First-principles data

orthorhombic Cu2 S3 Si1 [Imm2]; PBEsol; Voigt–Reuss–Hill shear modulus 37.35 GPa; polycrystalline Young's modulus (Hill) 98.93 GPa; isotropic Poisson ratio (VRH) 0.325; isotropic aggregate VP 5.940 km/s; shear sound speed (polycrystalline) 3.028 km/s
θ-Al2Cu; PET-OMAD-S (machine-learned potential); Voigt–Reuss–Hill shear modulus 35.33 GPa; polycrystalline Young's modulus (Hill) 94.94 GPa; elastic stiffness constant C11 150.9 GPa; elastic stiffness constant C12 76.38 GPa; elastic stiffness constant C13 75.63 GPa; elastic stiffness constant C33 154.9 GPa [experiment: shear modulus 41.4 GPa (4.2 K, ultrasonic pulse-echo), Young's modulus 105 GPa (body-centred tetragonal)]